First-principles data

[DFT-PBEsol] Ni₃Pt₄Co in P4mm, No. 99: D(E) averaged from about 0.2 eV below to about 0.2 eV above E_F = 1.308 states/eV per atom, spin polarisation near the Fermi level = -55.79 %, largest local magnetic moment (spin contribution) = 1.957 μ_B
[DFT (LDA)] Sn₂ZrS₆, nanosheet: average electron effective mass = 0.60 mₑ
[hybrid DFT (HSE06)] SbVC₂, nanosheet, under an in-plane biaxial strain of +2.4% (remark: doubtful): electron affinity = 5.28 eV
[PET-MAD-S 1.6 (machine-learned potential)] PbMgSSe in R3m, No. 160: C44 = 38.34 GPa
[DFT-PBE] NbSe2, sheet, +1.2% biaxial strain in its plane: mean nearest-neighbour distance = 2.625 angstrom, separation of the outermost nuclei along the surface normal = 3.330 angstrom, minimum distance from Nb to its nearest neighbors = 2.625 angstrom, distance from niobium to the furthest atom in its first coordination sphere = 2.625 angstrom
[PBE+D3(BJ)] SiZr₂GeO₈ in Pmm2, No. 25, pressure: 2 GPa: calculated E_gap = 1.71 eV
[WC] CuPd₃ in Pmmm, No. 47: D(E) averaged from about 0.2 eV below to about 0.2 eV above E_F = 1.445 states/eV per atom, mean Fermi speed = 2.283 10⁵ m/s
[DFT-PBE] θ-alumina, uniaxial strain ∥ [010]: +1%: distance from aluminum to the furthest atom in its first coordination sphere = 2.035 angstrom, mean transverse normal strain = -0.225 %
[PET-OMAD-S (machine-learned potential)] NbS₂ (niobium disulfide), nanosheet, +3% in-plane uniaxial strain perpendicular to the shortest lattice vector, other dimensions fixed: energy relative to the unstrained structure = 7.296 meV per atom, σ_2D (uniaxial, tensile positive) = 2.337 N/m
[DFT-PBE] Ge₇C in P3m1, No. 156 (remark: doubtful): D(E) averaged from about 0.2 eV below to about 0.2 eV above E_F = 0.074 states/eV per atom
[LAK] Cd₂EuNa in P4/mmm, No. 123: calculated E_gap = 0.00 eV
[DFT-PBE] V₂NaO₅ in Cmcm, No. 63: calculated E_gap = 0.39 eV [experimental value: V2NaO5 (Pmmn): optical gap = 0.9 eV (single crystal, 300 K, ellipsometry)]
[PBEsol+D3] InAlAsBi in Pmm2, -3% biaxial strain in the (100) plane, other dimensions held: energy relative to the unstrained structure = 21.91 meV per atom, ⟨σ_∥⟩ (tension positive) = -4.164 GPa
[GFN1-xTB (tight binding)] TiO2 in P3121, +1.5% uniaxial strain along [0001], other dimensions held: energy relative to the unstrained structure = 1.062 meV per atom, uniaxial normal stress (compression negative) = 1.325 GPa
[WC] Cs2AgSbI6 in P4/mmm: volume = 41.9 Å³/atom
[PBE0] BaPbHf2O6 in P4/mmm: calculated minimum direct band gap = 5.577 eV
[DFT-PBEsol] ZrTiPd2Sn2 in P-4m2, at 4 GPa: volumetric strain = -2.777 %
[SevenNet-l3i5 (machine-learned potential)] SrPbZr2O6 in Pmm2: G_VRH = 51.37 GPa, Hill-averaged Young's modulus = 134.6 GPa, polycrystalline Poisson's ratio ν (Hill average) = 0.310, isotropic aggregate V_P = 5.438 km/s, polycrystalline shear wave velocity = 2.853 km/s, Debye temperature from elastic constants = 384.5 K
[MACE-MPA-0+D3(BJ) (machine-learned potential)] K₂SeBr₆ (potassium hexabromoselenate) in Fm3̄m, No. 225, uniaxial strain ∥ [111]: +2%: volume = 32.5 Å³/atom [experimental value: unstrained K2SeBr6 (Fm-3m): volume = 30.91 Å³/atom (diffraction)]
[rSCAN] Al₄NbTa₃ in I4/mmm, No. 139, in the unit cell of Ta₃NbRu₄: D(E) averaged from about 0.2 eV below to about 0.2 eV above E_F = 0.644 states/eV per atom
[DFT-PBE] Hg₄S₃Se in P3m1, No. 156: formation enthalpy = -0.20 eV/atom
[GFN1-xTB (tight binding)] C (carbon) in R3̄m, No. 166, initially R3̄m, polymorph 2: volume = 8.6 Å³/atom [experimental value: C (Fd-3m): volume = 5.67 Å³/atom (diffraction)]
[DFT (r2SCAN)] NbTi₂Zr₂N₅ in Immm, No. 71: distance from zirconium to the furthest atom in its first coordination sphere = 2.295 angstrom
[MACE-MPA-0 (machine-learned potential)] galena (lead sulfide), pressure: 3 GPa: volume = 25.8 Å³/atom [experimental value: PbS (Fm-3m) at ambient pressure: volume = 26.06 Å³/atom (250 K, diffraction)]